DFT results

MgIrP (100) surface in Pnma, No. 62, d_slab = 12.7 Å / hybrid DFT (HSE06) / theoretical electronic band gap: 0.00 eV
Ge6SnTe8 in R-3, No. 148 / hybrid DFT (HSE06) / theoretical electronic band gap: 0.26 eV
WRu2Zn in P4/mmm, (110) surface, 4.3 Å film / HISS / theoretical electronic band gap: 0.00 eV
CdPbAsSb in I2_12_12_1, No. 24 / revTPSS / theoretical electronic band gap: 0.00 eV
B-Ta2O5 in C2/c, No. 15 / hybrid DFT (HSE06) / theoretical electronic band gap: 4.61 eV [expt.: Ta2O5 (phase not stated): band gap = 4.0 eV (approximate)]
TiAg2Cu3Al4 in Cm, (010) surface, 8.3 Å film / optPBE-vdW / theoretical electronic band gap: 0.00 eV
SrHBr2 in Pm, No. 6 / DFT-PBEsol / theoretical electronic band gap: 4.56 eV
Zr3Ni in Cmcm / hybrid DFT (HSE06) / theoretical electronic band gap: 0.00 eV
SrCuSeF in P4/nmm, No. 129 / hybrid DFT (HSE06) / theoretical electronic band gap: 2.44 eV [expt.: SrCuSeF (P4/nmm): band gap = 2.8 eV (film, UV-vis-NIR optical transmission)]
VSe2 in P-6m2 / optB88-vdW / theoretical electronic band gap: 0.00 eV
CoAu2AgIn (11-20) surface in P3m1, No. 156, d_slab = 8.7 Å / hybrid DFT (HSE06) / theoretical electronic band gap: 0.00 eV
BeCd2SeTe2 in I-4m2, (100) surface, 8.5 Å film / hybrid DFT (HSE06) / theoretical electronic band gap: 2.16 eV
Cs3AuGe4 (100) surface in Pmmn, No. 59, d_slab = 7.1 Å / HISS / theoretical electronic band gap: 1.21 eV
Ca2Ni2Zn (100) surface in Immm, No. 71, d_slab = 4.1 Å / DFT (LDA) / theoretical electronic band gap: 0.00 eV
CsLaTe2 in C2/m / hybrid DFT (HSE06) / theoretical electronic band gap: 2.25 eV
Bi2O2S (001) surface in Pnnm, No. 58, d_slab = 9.5 Å / hybrid DFT (HSE06) / theoretical electronic band gap: 1.28 eV
LaInO (100) surface in P4/nmm, No. 129, d_slab = 6.1 Å / DFT-PBEsol / theoretical electronic band gap: 0.00 eV
Cu2Ge3O8 (100) surface in C2/m, No. 12, d_slab = 14.4 Å / r²SCAN+D3(BJ) (remark: not the ground state) / theoretical electronic band gap: 0.17 eV
rhombohedral Ni3Se2 in R32, (0001) surface, 9.5 Å film / hybrid DFT (HSE06) / theoretical electronic band gap: 0.00 eV
Ru4RhAl5, (110) slab, approx. thickness: 9 Å, orientation: {310} (parent cubic basis), substitution: Pt for outermost Al / hybrid DFT (HSE06) / theoretical electronic band gap: 0.00 eV
YSc2InN4 (110) surface in Imma, No. 74, d_slab = 11.5 Å / hybrid DFT (HSE06) / theoretical electronic band gap: 2.28 eV
Ti6TlSnC2 in Fm-3m, No. 225 / vdW-DF-cx / theoretical electronic band gap: 0.00 eV
Ta2Nb in P-3m1, No. 164 / LDA (VWN) / theoretical electronic band gap: 0.00 eV
Hf2TaAg in Ama2, No. 40 / DFT-PBEsol / theoretical electronic band gap: 0.00 eV
KTaO3 (10-11) surface in R-3, No. 148, d_slab = 13.6 Å / HISS / theoretical electronic band gap: 6.58 eV [expt.: bulk KTaO3 (cubic perovskite, Pm-3m): band gap = 3.65 eV (77 K, second of two analyses of same data, Faraday effect)]
AlBN2 in P3m1, No. 156 / QSGW / theoretical electronic band gap: 6.40 eV
Co6Al5Ga3 in Pm, No. 6 / hybrid DFT (HSE06) / theoretical electronic band gap: 0.00 eV
Fe2Ni10AsP in I4/mmm / DFT-PBEsol / theoretical electronic band gap: 0.00 eV
SrAgCu in I-4m2, (100) surface, 8.5 Å film / hybrid DFT (HSE06) / theoretical electronic band gap: 0.00 eV
AgCu2Sn4, (10-11) slab, slab thickness of about 7 Å, indexed in the ordered cell, Sn atoms nearest the surface replaced with Al / hybrid DFT (HSE06) / theoretical electronic band gap: 0.00 eV
Pt3Ag7 in Pmm2, No. 25 / HSE12s / theoretical electronic band gap: 0.00 eV
In2HfCl2Br4 in C2/m, (001) surface, 6.0 Å film / DFT (r2SCAN) / theoretical electronic band gap: 3.05 eV